DFT results

mBJ gives BaBi2O6 (space group P-31m) a calculated electronic band gap of 2.57 eV. Experiment gives it an optical gap of 2.6 eV (diffuse reflectance). CHGNet 0.3.0 (machine-learned potential) predicts that hexagonal Ti2AlN (space group P63/mmc) has a lowest zone-center optical phonon frequency (negative if imaginary) of 42.01 1/cm. r²SCAN gives cubic W3Ti (space group Pm-3n) a total EPC strength λ of 0.790 and a conduction-electron mean free path at room temperature of 1.855 nm. r2SCAN+D3(BJ)-ATM predicts that monoclinic Cs4H4Se3S (space group Cm) has a calculated electronic band gap of 3.28 eV. evGW@r2SCAN predicts that triclinic Ag4Zn2Si2Se3S5 (space group P1) (ε_[100] = +4.5%, uniaxial) has a calculated electronic band gap of 2.60 eV. r²SCAN predicts that trigonal TaNb2TiN4 (space group P3m1) has a crystallographic density Dx of 9.249 g/cc, an average nearest-neighbor distance of 2.200 Å, a unit cell dimension a of 2.937 Å, a unit-cell parameter c of 11.31 Å and a ⟨d⟩ from the Ti site to its 6 NNs of 2.181 Å. optB88-vdW gives beta-Sn (space group I41/amd) (+1.6% (100) biaxial strain) (remark: without LO-TO splitting) a maximum zone-center phonon frequency (no LO-TO splitting) of 125 1/cm. Measurements on unstrained Sn (beta-Sn, body-centred tetragonal, I41/amd) find a highest zone-centre phonon of 125.1 cm⁻¹ (300 K, Raman scattering). r2SCAN+SOC predicts that cubic CrAl (space group Pm-3m) (remark: not the ground state) has a net magnetic moment μ of 1.44 μB per atom. vdW-DF-cx gives tetragonal Ni5PtCo2 (space group I4/mmm) (remark: doubtful: it includes the strain energy of another functional's geometry) a formation energy per atom of 0.00 eV/atom. HSE gives tetragonal V4MoC4 (space group I4/m) (remark: without LO-TO splitting) a maximum zone-center phonon frequency (no LO-TO splitting) of 763 1/cm. r²SCAN predicts that rhombohedral CdScAsSe (space group R3m) has a formation energy per atom of -0.97 eV/atom. GGA-PBEsol gives orthorhombic Fe4PdPt3 (space group C222) a calculated electronic band gap of 0.00 eV. r2SCAN+D3(BJ) gives pyrochlore Lu2V2O7 (ε_[110] = -2.4%, uniaxial) an atomic volume of 10.8 Å³/atom. MACE-MPA-0 (machine-learned potential) predicts that LaTaTe4 (space group Cmc21) (remark: without LO-TO splitting) has a maximum zone-center phonon frequency (no LO-TO splitting) of 175 1/cm. GGA-PBEsol predicts that orthorhombic CaMgRh2C2 (space group Fmmm) (remark: without LO-TO splitting) has a maximum zone-center phonon frequency (no LO-TO splitting) of 878 1/cm. r²SCAN predicts that hexagonal Hf5TiS6 (space group P-62m) (-1% (0001) biaxial strain) has a lowest zone-center optical phonon frequency (negative if imaginary) of 132.0 1/cm. HSE gives hexagonal La3NiAl5 (space group P-62m) a calculated electronic band gap of 0.00 eV. DD-RSH-CAM predicts that tetragonal BeAg2TiS4 (space group I-42m) has a calculated electronic band gap of 2.41 eV. GGA-PBEsol predicts that tetragonal Li2O (space group P42/mnm) (+3% (001) biaxial strain) has a lowest zone-center optical phonon frequency (negative if imaginary) of 168.6 1/cm and a κL,c(300 K) of 25.92 W/mK. GGA-PBEsol gives rhombohedral MgRh5 (space group R32) (-2.4% (0001) biaxial strain) an atomic volume of 13.4 Å³/atom. HSE predicts that tetragonal AgMn2TlTe4 (space group I-42m) has a formation energy per atom of -0.47 eV/atom. r2SCAN+rVV10 predicts that monoclinic HgCN2 (space group P21/c) (+3% (010) biaxial strain) (remark: without LO-TO splitting) has a maximum zone-center phonon frequency (no LO-TO splitting) of 2111 1/cm. TM predicts that orthorhombic Ru3CdAl4 (space group Pmmm) has a DOS within ~0.2 eV of EF of 0.309 states/eV per atom. PET-OMat-S (machine-learned potential) predicts that tetragonal W2Cu3Zn (space group P4/mmm) has an elastic modulus C44 of 115.6 GPa, a VRH Poisson's ratio of 0.331, a speed of sound (longitudinal, polycrystalline) of 4.571 km/s, a vt (polycrystal) of 2.299 km/s and an elastic-constant Debye temperature TD of 321.4 K. PET-OMAD-S (machine-learned potential) predicts that tetragonal LaMgSi (space group I41md) has a lowest zone-center optical phonon frequency (negative if imaginary) of 58.34 1/cm. GGA-PBEsol predicts that monoclinic KNO2 (space group Cm) has a calculated electronic band gap of 2.44 eV. GGA-PBEsol predicts that tetragonal Ta2AuSi (space group P4/mmm) has an out-of-plane (c-axis) ρλ product of 16.97 10⁻¹⁶ Ω m². DFT-LDA gives rhombohedral Sn2AsS (space group R-3m) a formation energy per atom of -0.23 eV/atom. HSE gives orthorhombic ZrNbMo2N4 (space group Pmm2) (remark: doubtful: it includes the strain energy of another functional's geometry) a formation energy per atom of -0.91 eV/atom. mBEEF gives orthorhombic AlWO4 (space group Cmmm) a DOS within ~0.2 eV of EF of 0.168 states/eV per atom. PET-OMat-S (machine-learned potential) gives tetragonal PdAu2InSb2 (space group P-4m2) an atomic volume of 23.7 Å³/atom. r²SCAN predicts that orthorhombic KNaC2 (space group Pmmn) has an atomic volume of 19.9 Å³/atom.